{"formula": "cubic perovskite BaTiO₃", "case": "ε_[111] = +2%, uniaxial", "xc": "GW (G0W0 from PBE)", "calculated smallest direct gap [eV]": 2.963, "expt.": "unstrained BaTiO3 (Pm-3m): band gap = 3.41 eV (thermal gap from high-temperature equilibrium conductivity (above 600 C), conductivity minimum vs PO2)"}
{"formula": "ordered W₀.₅Mo₀.₅S₂", "case": "two-dimensional structure", "xc": "revPBE", "electron affinity [eV]": 4.06}
{"formula": "Ti₂AgCu", "sg": "P4mm", "case": "+3.38% shear, axes [001] and [100]", "xc": "PET-OMat-S (machine-learned potential)", "energy relative to the unstrained cell [meV/atom]": 4.648, "shear stress [GPa]": 2.807}
{"formula": "19H-SiC", "xc": "PBE", "volume [Å³/atom]": 10.5, "expt.": "volume = 10.34 Å³/atom (diffraction)"}
{"formula": "SnSi7C8", "sg": "P3m1", "xc": "PBEsol", "hole mass (harmonic mean over directions) [m_e]": 0.611, "shear modulus (Hill average) [GPa]": 162.4, "Young's modulus (Hill average) [GPa]": 386.1, "elastic constant C11 [GPa]": 447.2, "elastic constant C12 [GPa]": 106.7}
{"formula": "YSc₆AlN₈", "sg": "Pmm2", "xc": "PBE", "volume [Å³/atom]": 11.6}
{"formula": "A15 Cr₃Si", "case": "ε_biax = +2% in the (110) plane", "xc": "PBEsol", "density of states within about 0.2 eV of the Fermi level [states/eV per atom]": 0.711, "energy relative to the unstrained cell [meV/atom]": 13.97, "mean in-plane stress, positive in tension [GPa]": 9.948}
{"formula": "β-Si₃N₄", "sg": "P6₃/m", "case": "ε_biax = +2% in the (112̄0) plane", "xc": "LDA", "hole mass (harmonic mean over directions) [m_e]": 0.973}
{"formula": "GdB₁₂", "sg": "Fm3̄m", "case": "ε_[110] = -1%, uniaxial", "xc": "MACE-MPA-0 (machine-learned potential)", "volume [Å³/atom]": 8.1}
{"formula": "GaSc₅N₆", "sg": "P6̄m2", "case": "ε_[0001] = -1.5%, uniaxial", "xc": "PBEsol", "hole mass (harmonic mean over directions) [m_e]": 0.325, "energy relative to the unstrained cell [meV/atom]": 2.785, "uniaxial stress, positive in tension [GPa]": -4.689}
{"formula": "ordered ZnSe₀.₅Te₀.₅", "sg": "P4̄m2", "case": "uniaxial strain ∥ [110]: +2%, transverse dimensions constant", "xc": "PET-MAD-S 1.6+D3(BJ) (machine-learned potential)", "lowest optical phonon at the zone centre (negative if imaginary) [cm⁻¹]": 67.98}
{"formula": "CuAl", "sg": "P6̄m2", "case": "ε_[0001] = -1.5%, uniaxial", "xc": "LDA", "lowest optical phonon at the zone centre (negative if imaginary) [cm⁻¹]": 191.1}
{"formula": "ordered ZnS₀.₂Te₀.₈", "sg": "R3m", "xc": "Stillinger-Weber (force field)", "lowest optical phonon at the zone centre (negative if imaginary) [cm⁻¹]": 36.86}
{"formula": "InAlAsSb", "sg": "R3m", "case": "-2.4% biaxial strain in the (0001) plane", "xc": "PET-OMAD-S (machine-learned potential)", "volume [Å³/atom]": 27.6}
{"formula": "Co₃NiC₂", "sg": "Pm", "case": "ε_biax = +1.2% in the (001) plane", "xc": "RPBE", "density of states within about 0.2 eV of the Fermi level [states/eV per atom]": 0.704, "energy relative to the unstrained cell [meV/atom]": 2.438, "mean in-plane stress, positive in tension [GPa]": 3.438}
{"formula": "ordered Ge₁.₅Si₁.₅N₄", "sg": "Pm", "xc": "SevenNet-l3i5 (machine-learned potential)", "volume [Å³/atom]": 11.6}
{"formula": "Al₃PAs₂", "sg": "P3m1", "xc": "revPBE+D3(BJ)", "remark": "without LO-TO splitting", "top optical phonon [cm-1]": 449}
{"formula": "chalcopyrite MgSiP2", "sg": "I-42d", "xc": "PBE", "lowest optical phonon at the zone centre (negative if imaginary) [cm⁻¹]": 122.3, "mean electronic relative permittivity": 8.591, "long-wavelength refractive index (mean over directions)": 2.931, "expt.": "electronic permittivity = 7.622 (single crystal, along c, ellipsometry)"}
{"formula": "GeSiN₂O", "sg": "P2₁", "case": "ε_biax = +0.75% in the (100) plane", "xc": "HSEsol", "calculated smallest direct gap [eV]": 5.065}
{"formula": "hexagonal Rb₃As", "xc": "PBE", "volume [Å³/atom]": 44.9}
{"formula": "InVO₄", "sg": "I4₁/a", "xc": "PBEsol", "density [g/cm³]": 5.822, "mean distance to the nearest neighbour [Å]": 1.816, "lattice constant a [Å]": 4.905, "lattice constant c [Å]": 10.90, "mean distance from the In site to its 8 nearest neighbours [Å]": 2.278, "expt.": "InVO4 (phase not stated): density = 4.61 g/cm³ (crystalline phase)"}
{"formula": "KBiMnO₄", "sg": "Pna2₁", "xc": "PBE+U", "volume [Å³/atom]": 18.7}
{"formula": "PdNiGe₂", "sg": "Pmn2₁", "case": "uniaxial strain ∥ [001]: +2%, transverse dimensions constant", "xc": "PBE", "density of states within about 0.2 eV of the Fermi level [states/eV per atom]": 0.329}
{"formula": "NaBiTi2O6", "sg": "C2/m", "xc": "PBE", "volume [Å³/atom]": 15.8}
{"formula": "alpha-Ti", "sg": "P63/mmc", "case": "+1.6% biaxial strain in the (0001) plane", "xc": "GFN1-xTB (tight binding)", "remark": "without LO-TO splitting", "top optical phonon [cm-1]": 305}
{"formula": "RuFe₂Pt", "sg": "P4/mmm", "xc": "optB88-vdW", "net moment [μB/atom]": 0.00}
{"formula": "KLaHfTiO₆", "sg": "F4̄3m", "case": "at 2 gigapascals", "xc": "PBEsol", "remark": "doubtful", "hole mass (harmonic mean over directions) [m_e]": 1.268}
{"formula": "Rb₂Pd₃S₄", "sg": "Fddd", "xc": "PBE", "mean electron mass [m_e]": 1.08}
{"formula": "Ta₂WN₃", "sg": "P6̄", "case": "uniaxial strain ∥ [0001]: -2.25%, transverse dimensions constant", "xc": "PET-OMAD-S (machine-learned potential)", "energy relative to the unstrained cell [meV/atom]": 11.74, "uniaxial stress, positive in tension [GPa]": -15.50}
{"formula": "CuPt-ordered GaP₀.₅As₀.₅", "xc": "PET-OMAD-S+D3(BJ) (machine-learned potential)", "volume [Å³/atom]": 20.7}
{"formula": "SnPt₄Se₁₀", "case": "two-dimensional structure, biaxial strain ε∥ = +1%", "xc": "GFN1-xTB (tight binding)", "calculated smallest direct gap [eV]": 1.200}
{"formula": "ordered Sn₀.₅Ge₀.₅Te₂", "sg": "P3̄m1", "xc": "LDA", "remark": "doubtful", "density of states within about 0.2 eV of the Fermi level [states/eV per atom]": 0.728}